DFT results

Compound	Space group	Case	Theory	Remark	Result	lab value
Sc3Zr	#123	(110) facet, 9.0 Å thick film	DFT-LDA	doubtful: it includes the strain energy of another functional's geometry	surface energy σ 1.42 J/m2	-
NiZn6	#63	neutral Zn vacancy defect (next to 2 Ni and 9 Zn), 28-atom supercell	hybrid DFT (HSE06)	-	density of states within about 0.4 eV of the Fermi energy 0.242 states/eV per atom	-
Sc6CN2	#12	(100) facet, 6.9 Å thick film	DFT-LDA	-	work function φ 2.95 eV	-
α-nickel(II) molybdate	#12	Zr on the Mo site (site 2 of 2), substitution level 1/4	hybrid DFT (HSE06)	-	a-axis lattice constant 9.622 Å; b-axis length 8.532 Å; unit-cell parameter c 7.725 Å; average distance from the impurity site to the 4 nearest atoms 1.991 Å; relative variation of the volume per atom -1.375 %	-
orthorhombic lithium indium disulfide	-	-	hybrid DFT (HSE06)	-	a-axis lattice constant 6.933 Å; b-axis length 8.097 Å; unit-cell parameter c 6.523 Å; density 3.372 g/cm³; mean nearest-neighbour distance 2.450 Å; minimum nearest-neighbour distance 2.443 Å	a = 6.874, b = 8.033, c = 6.462 Å (orthorhombic wurtzite-type (beta-NaFeO2 type), Pna21 setting, X-ray diffraction, on the paper's own axes), density = 3.54 g/cm³ (orthorhombic)
NbTi3O8	Pmm2	neutral Nb-on-Ti antisite (site 1 of 3), 24-atom cell	r2SCAN+SOC	-	density of states within about 0.4 eV of the Fermi energy 0.527 states/eV per atom	-
BaMgSiS4	#11	Al on the Mg site, substitution level 1/4	DFT (PBEsol)	doubtful	substitution energy E_sub 2.23 eV	-
Hf2InC (hafnium indium carbide)	#160	-	r2SCAN+SOC	-	density of states within about 0.4 eV of the Fermi energy 0.273 states/eV per atom	-
Mg2Cu3P	P63/mmc	Cd substituting for Mg, 1 in 12	DFT (PBEsol)	-	substitution energy E_sub 0.61 eV	-
ZrPd2In	-	(110)-oriented film, approximately 7 Å thick, with Ga on the outermost In sites	DFT-LDA	doubtful	density of states within about 0.2 eV of the Fermi energy 0.692 states/eV per atom	-
CdZn4SSe4	#119	(100) facet, 4.0 Å thick film	DFT (r2SCAN)	-	surface energy σ 0.34 J/m2	-
Sr2H2BrI	#99	-	HISS	-	calculated largest spacing between adjacent energy levels near the Fermi level 4.976 eV; calculated HOMO-LUMO gap 4.976 eV	-